r²SCAN predicts that Zn2SbNi3O8 in R-3m (remark: not the ground state) has a N(E) within ~0.4 eV of E$_F$ of 0.192 states/eV per atom, a spin polarisation in the vicinity of the Fermi level of 95.33 %, a VRH shear modulus G of 69.25 GPa, an E$_{Hill}$ of 183.9 GPa, a C$_{11}$ of 269.9 GPa and a C$_{12}$ of 138.5 GPa.

r²SCAN predicts that C1 Hf3 N2 Nb1 in Imm2, no. 44 (uniaxially strained by -1% along [001]) has a longest C bond length in the first coordination shell of 2.283 Å and a strain averaged over the two transverse directions of 0.231 %.

As measured, Pt1 Se2 (1T, P-3m1) has a band gap of 0.62 eV (film, bilayer, scanning tunneling spectroscopy). HSEsol predicts that Pt1 Se2 in R$\bar{3}$m, no. 166 has a computed E$_g$ of 0.66 eV.

As measured, Ta2O5 (Amm2) has a band gap of 4.0 eV (powder, diffuse reflectance). GGA-PBEsol predicts that Ta2O5 in Cmmm has a computed direct band gap of 2.732 eV.

AM05 gives Ge1 La1 Mn2 Si1 in I4mm, no. 107 (+1.5% biaxial strain parallel to (001), zero out-of-plane strain) a computed E$_g$ of 0.00 eV.

SG4 predicts that Bi2 Ca5 O1 Se1 in P4/mmm, no. 123 has a CBM effective mass of 0.19 m_e.

vdW-DF-cx predicts that Fe2 Mn1 Ni1 in P4/mmm, no. 123 (+1.6% isotropic strain within the (001) plane) (remark: doubtful) has a N(E) within ~0.2 eV of E$_F$ of 1.078 states/eV per atom, a mean magnitude of the group velocity on the Fermi surface of 3.009 10⁵ m/s, a spin polarisation in the vicinity of the Fermi level of 10.43 % and a largest local spin magnetic moment μ$_{spin}$ of 1.877 μB.

Stillinger-Weber (force field) gives Zn4SeSTe2 in Ama2 a transverse wave speed c$_T$ in a polycrystalline solid of 2.546 km/s and a Debye temperature derived from elastic moduli of 290.9 K.

r²SCAN gives Hf1 Ni3 P4 Pd1 Ti2 in Pm, no. 6 (-1% isotropic strain within the (001) plane) a N(E) within ~0.4 eV of E$_F$ of 0.331 states/eV per atom, a total energy per atom referenced to zero strain of 2.663 meV atom⁻¹ and a ⟨σ$_∥$⟩ (tension positive) of -3.077 GPa.

MS-PBEl predicts that ordered Y$_2$Sn$_{0.5}$Si$_{0.5}$S in I$\bar{4}$m2, no. 119 has a cell volume per atom of 24.8 A^3/atom.

DFT-LDA predicts that ZrIr2Si2 in I4/mmm has a computed E$_g$ of 0.00 eV.

r²SCAN+D4 gives Cu2 Mg1 S1 Se3 Si1 in Cm, no. 8 (Cm ordered phase, 67% dissimilar pairs) a cell volume per atom of 20.8 A^3/atom.